Task: estimate the r2SCAN+D3(BJ) result for RbCd2BO3Br2 [R32].
Answer: mean electronic dielectric constant ε_∞ 2.555, mean long-wavelength refractive index 1.598 and signed birefringence (n_ε − n_ω) 0.036

Q: What does DFT-r2SCAN give for ordered Si0.5Ge0.125Sn0.375 [#25] (remark: without LO-TO splitting)?
A: The top zone-centre optical mode is 429 cm-1.

Q: What does HSE06+BSE give for CsBeBrCl2 [#9] (+1.2% [100] uniaxial strain)?
A: The ground-state direct-exciton binding energy is 0.885 eV, the lowest dipole-allowed exciton energy is 5.563 eV and the RI at 589 nm (incl. excitons) is 1.768.

Q: What does DFT (LDA) give for ScPdNi4 [#216] (-1.5% [110] uniaxial strain)?
A: The cell volume per atom is 11.9 Å3/atom.

Task: estimate the DFT-HSE06 result for Cd2Al2O5 [Ima2] (remark: doubtful: it includes the strain energy of another functional's geometry).
Answer: ΔH_f -2.16 eV/atom

Task: estimate the DFT-PBEsol result for Nb4GaGeC2 [#187].
Answer: D(E) averaged from about 0.2 eV below to about 0.2 eV above E_F 0.399 states/eV per atom, polycrystalline shear modulus in the Voigt-Reuss-Hill approximation 104.6 GPa, aggregate Young's modulus Y (VRH) 266.6 GPa, second-order elastic constant C11 309.1 GPa, second-order elastic constant C12 122.1 GPa and second-order elastic constant C13 160.3 GPa

Task: estimate the WC result for ordered Hf0.75Zr0.25 [#221].
Answer: D(E) averaged from about 0.2 eV below to about 0.2 eV above E_F 1.548 states/eV per atom and average band velocity magnitude at E_F 3.915 10⁵ m/s

Task: estimate the DFT (LDA) result for ordered Al0.5Ga0.5P0.5As0.25Sb0.25 [#25].
Answer: maximum zone-centre phonon frequency ω_max of the modelled cell 417.4 cm-1 and energy of mixing ΔE_mix (reference states: Ga4P2AsSb and Al4P2AsSb, both in space group Pmm2) 3.343 meV per atom

Task: estimate the PBEsol+DMFT result for FeCoSi2 [C2/m].
Answer: maximum dynamically screened moment of a d shell in the paramagnetic state 0.425 μB, instantaneous d-shell moment (maximum over sites) 1.615 μB and quasiparticle mass enhancement 1.604

Q: What does rVV10 give for TaPt2S3Te3 [#8]?
A: The ΔH_f is -0.45 eV/atom.

Q: What does DFT-HSE06 give for NiRh2Ga3 [#123]?
A: The ΔH_f is -0.75 eV/atom.

Q: What does mTASK give for In2GaAlP2As2 [Cm]?
A: The calculated band gap is 1.82 eV.

Q: What does PET-MAD-S 1.6 (machine-learned potential) give for Mg2KGaS4 [#121]?
A: The bulk modulus K is 42 GPa.

Task: estimate the MACE-MPA-0 (machine-learned potential) result for ordered Sr0.5Ca0.5PdGa [#164].
Answer: bulk modulus K 47 GPa

Task: estimate the DFT-r2SCAN result for ordered Mg0.25Cd0.75Se0.25Te0.75 [#156] (-0.75% [11-20] uniaxial strain).
Answer: cell volume per atom 33.2 Å3/atom

Task: estimate the SG4 result for BeZnS2 [Pmn21] (remark: doubtful).
Answer: orientationally averaged effective hole mass (harmonic average) 0.714 m_0

Task: estimate the PET-OMAD-S (machine-learned potential) result for VAgAl2 [#123].
Answer: lowest q = 0 optical phonon frequency ν_opt (minus sign if imaginary) 73.59 cm-1

Task: estimate the DFT-r2SCAN result for Rb2Po [I4/mmm].
Answer: lattice constant a 6.178 Å, length of lattice vector c 8.734 Å, mass density 3.785 g cm⁻³, mean NN distance 3.783 Å and mean Rb–neighbor distance (4 nearest neighbors) 3.783 Å

Task: estimate the DFT-HSE06 result for La2FeAlO6 [#87] ((001) plane strained biaxially by +3%, remaining dimensions unchanged) (remark: not the ground state; doubtful: two programs disagree under PBEsol).
Answer: calculated band gap 3.51 eV

Q: What does MS-B86bl give for ordered Ge0.25Si0.75 [#9] (-3% [100] uniaxial strain)?
A: The calculated band gap is 0.00 eV.

Q: What does WC give for CaLiSb [#139]?
A: The lowest q = 0 optical phonon frequency ν_opt (minus sign if imaginary) is 66.40 cm-1.

Q: What does HISS give for MoPt2 [#71] (biaxially strained by +0.8% in the (100) plane) (remark: without LO-TO splitting)?
A: The top zone-centre optical mode is 186 cm-1.

Task: estimate the HSEsol result for ZnTiF6 [R-3].
Answer: calculated band gap 6.41 eV

Task: estimate the DFT-r2SCAN result for Pd3Cu [#139].
Answer: average band velocity magnitude at E_F 2.444 10⁵ m/s, orientationally averaged unscreened plasma frequency 5.060 eV, ω_p (basal plane) 5.442 eV, bare c-axis plasma frequency ω_p,c 4.191 eV, direction-averaged ρλ 7.675 10⁻¹⁶ Ω m² and ρλ figure of merit for basal-plane transport 6.982 10⁻¹⁶ Ω m²

Task: estimate the DFT-HSE06 result for Nb2Ta2CN2 [#44].
Answer: ΔH_f -0.94 eV/atom

Q: What does DFT-HSE06 give for cubic antiperovskite Sr3SiO [Pm-3m]?
A: The calculated E_g^dir is 0.291 eV.
In experiments on Sr3SiO (Pnma), the band gap is 0.84 eV (powder, diffuse reflectance).

Task: estimate the DFT-PBEsol result for Cu2InBSe4 [#82].
Answer: mass density 5.844 g cm⁻³, mean NN distance 2.229 Å, lattice constant a 5.465 Å, length of lattice vector c 10.82 Å and average nearest-neighbor distance at the 4-coordinate B site 2.086 Å

Q: What does DFT-PBEsol give for ordered Hf0.25Ti0.75C [#65] (constrained to the NbTi3C4 lattice)?
A: The D(E) averaged from about 0.2 eV below to about 0.2 eV above E_F is 0.146 states/eV per atom.

Task: estimate the DFT-PBEsol result for InMnGaF6 [#149] (biaxially strained by -1.5% in the (0001) plane).
Answer: cell volume per atom 16.2 Å3/atom

Task: estimate the DFT-HSE06 result for ordered Mg0.2Cd0.4Zn0.4S [#44] (biaxially strained by +1% in the (001) plane).
Answer: distance from Cd to its farthest first-shell neighbor 2.537 Å and lattice strain perpendicular to the (001) planes -1.309 %

Q: What does DFT-r2SCAN give for RbCdAsF6 [#149]?
A: The mass density is 3.742 g cm⁻³, the mean NN distance is 2.167 Å, the lattice constant a is 5.819 Å, the length of lattice vector c is 5.853 Å and the average nearest-neighbor distance at the 6-coordinate As site is 2.061 Å.

Task: estimate the optB88-vdW result for HfTi2S6 [#148].
Answer: lowest q = 0 optical phonon frequency ν_opt (minus sign if imaginary) 47.25 cm-1